compound & symmetry & case & method & remark & result & measured \\
\hline
Na2MgSiO4 & Pc & - & r²SCAN & - & formation energy per atom -2.67 eV/atom & - \\
MgTi$_{2}$Ir$_{3}$ & P-3m1 & - & r²SCAN & the magnetic order is undecided & largest local moment 0.23 Bohr magnetons; magnetization 0.09 T; absolute DOS spin polarization at E$_{F}$ 17 %; magnetic energy difference ΔE = E$_{other}$ − E$_{FM}$ (lowest-energy other order) 0.0 meV per magnetic atom & - \\
TlAg$_{23}$S$_{8}$F$_{8}$ & P1 & (001) face & r²SCAN & perhaps lowered by a distortion & specific surface energy 0.27 J/m^2 & - \\
NbSi & Pnma & - & r²SCAN & - & theoretical density 6.54 g/cm^3; formation energy with respect to competing phases 60 meV per atom; energy of cohesion 6.14 eV/atom; total DOS at the Fermi energy 0.54 per eV per atom & - \\
hexagonal TaB$_{2}$ & - & (10-11) face & LDA & - & work function φ 4.75 eV & TaB2 (P6/mmm): work function = 4.06 eV (extrapolated to 0 K from linear high-temperature dependence) \\
Sr$_{2}$CuO$_{2}$Cl & R-3m & (10-17) face & r²SCAN+rVV10 & - & specific surface energy 0.73 J/m^2 & - \\
NbRu2Zn & P4/mmm & - & r²SCAN & - & net magnetic moment μ 0.00 μB per atom & - \\
Ag2HgGeTe2S2 & C2 & - & the study of doping limits (r²SCAN+rVV10, against HSE06's band edges) & - & n-type doping limit (E$_{CBM}$ − E$_{F}$) 0.12 eV & - \\
In$_{2}$Mo$_{3}$O$_{12}$ & Pbcn & interstitial Ga atom & r²SCAN & - & binding energy of a single interstitial Ga atom -1.28 eV; change in cell volume induced by one extra gallium atom -6.3 Å^3; Ga-induced change in net cell magnetic moment (one atom added) 1 Bohr magnetons & - \\
Pd$_{5}$Al$_{2}$Si & Pbam & (041) face & r²SCAN & - & specific surface energy 1.47 J/m^2 & - \\
ScNi$_{3}$ & Pm-3m & - & r²SCAN & - & formation energy per atom -0.36 eV/atom & - \\
Ag$_{24}$RuP$_{23}$S$_{24}$ & Cm & - & HSE06 & - & computed E$_{g}$ 0.59 eV & - \\
Ta3Si2N & P4132 & - & r²SCAN & - & theoretical density 12.48 g/cm^3; formation energy with respect to competing phases 329 meV per atom; energy of cohesion 6.87 eV/atom; total DOS at the Fermi energy 0.47 per eV per atom & - \\
FeGa$_{2}$F$_{9}$ & P-3c1 & - & r²SCAN+rVV10 & - & elastic shear modulus 48 GPa; Young's modulus (Y) 107 GPa & - \\
Ag(NO3)2 & C2/c & - & r²SCAN+rVV10 & - & net magnetic moment μ 0.00 μB per atom & - \\
AlB2-type HfB2 & P6/mmm & (10-11) surface & RPBE & - & C adsorption energy (RPBE) 1.99 eV & - \\
Sc$_{2}$SbP & P6$_{3}$/mmc & - & r²SCAN & - & net magnetic moment μ 0.00 μB per atom & - \\
La$_{11}$YIn$_{20}$O$_{48}$ & F222 & - & HSE06 & - & formation energy per atom -2.33 eV/atom & - \\
α-CuInSe$_{2}$ & - & - & r²SCAN & - & theoretical density 5.69 g/cm^3; formation energy with respect to competing phases -36 meV per atom; energy of cohesion 3.40 eV/atom; total DOS at the Fermi energy 0.00 per eV per atom & density = 5.77 g/cm³ (chalcopyrite), cohesive energy = 3.239 eV per atom (mass spectrometry) \\
LSO (Lu$_{2}$SiO$_{5}$) & - & - & HSE06 & - & computed E$_{g}$ 6.25 eV & optical gap = 6.6 eV (8 K) \\
InTi4N3 & P63/mmc & neutral N vacancy, N-rich & r²SCAN & - & defect formation enthalpy ΔH$_{f}$ 3.43 eV & - \\
Y$_{4}$IrCu$_{3}$ & Pmm2 & - & r²SCAN, from the Fermi surface & - & average plasma frequency 3.40 eV & - \\
Sm$_{2}$Co$_{5}$Ga$_{2}$ & R-3m & (01-12) face & r²SCAN & - & specific surface energy 1.53 J/m^2 & - \\
Zr$_{3}$Cu$_{4}$Si$_{2}$ & P-62m & (11-21) face & r²SCAN & on the Cu side of (11−21), next to Cu and Zr & energy of dissociatively adsorbed H$_{2}$ with adjacent fragments, using the r²SCAN functional -1.58 eV & - \\